[PET-OMat-S (machine-learned potential)] Al3P2Sb (P3m1) (remark: without LO-TO splitting): highest phonon wavenumber at q = 0 (without LO–TO splitting) = 417 cm-1
[SCAN] wurtzite MgO (P63mc) (remark: without LO-TO splitting): highest phonon wavenumber at q = 0 (without LO–TO splitting) = 547 cm-1; vs expt.: MgO (rocksalt, Fm-3m): highest zone-centre phonon = 401 cm⁻¹ (powder, IR absorption)
[DFT-PBEsol] hcp Zn (P63/mmc), +1% uniaxial strain along [0001] (remark: without LO-TO splitting): highest phonon wavenumber at q = 0 (without LO–TO splitting) = 146 cm-1; vs expt.: unstrained Zn (hcp, P63/mmc): highest zone-centre phonon = 4.57 THz (80 K, Γ3+ mode)
[SevenNet-l3i5 (machine-learned potential)] NbScO4 (Cmmm) (remark: without LO-TO splitting): highest phonon wavenumber at q = 0 (without LO–TO splitting) = 769 cm-1
[DFT-PBEsol] CdMgTe2 (P-4m2) (remark: without LO-TO splitting): highest phonon wavenumber at q = 0 (without LO–TO splitting) = 255 cm-1
[rigid-ion Morse (force field)] TiZr4O10 (Immm) (remark: without LO-TO splitting): highest phonon wavenumber at q = 0 (without LO–TO splitting) = 899 cm-1
[DFT-PBEsol] AlInN2 (P3m1), +2.25% uniaxial deformation along [1-100], cell otherwise fixed (remark: without LO-TO splitting): highest phonon wavenumber at q = 0 (without LO–TO splitting) = 687 cm-1
[DFT (LDA)] rutile SnO2 (P42/mnm), +1% biaxial strain in the (001) plane (remark: without LO-TO splitting): highest phonon wavenumber at q = 0 (without LO–TO splitting) = 738 cm-1; vs expt.: unstrained SnO2 (rutile, P42/mnm): highest zone-centre phonon = 779.5 cm⁻¹ (powder, 80 K, Raman spectroscopy)
[GFN1-xTB (tight binding)] AlGa2P3 (P3m1), +2.4% biaxial (0001) strain at constant perpendicular cell length (remark: without LO-TO splitting): highest phonon wavenumber at q = 0 (without LO–TO splitting) = 385 cm-1
[Tersoff (force field)] wurtzite GaAs, +0.75% equibiaxial strain in (0001) (remark: without LO-TO splitting): highest phonon wavenumber at q = 0 (without LO–TO splitting) = 346 cm-1; vs expt.: GaAs (P63mc): highest zone-centre phonon = 267 cm⁻¹ (nanostructure, Raman scattering at room temperature)
[DFT-PBE] Ti2AlC MAX phase (P63/mmc), at 6 GPa (remark: without LO-TO splitting): highest phonon wavenumber at q = 0 (without LO–TO splitting) = 665 cm-1
[SevenNet-0 (machine-learned potential)] Ba2OTe (P3m1), under 4.5 GPa (remark: without LO-TO splitting): highest phonon wavenumber at q = 0 (without LO–TO splitting) = 338 cm-1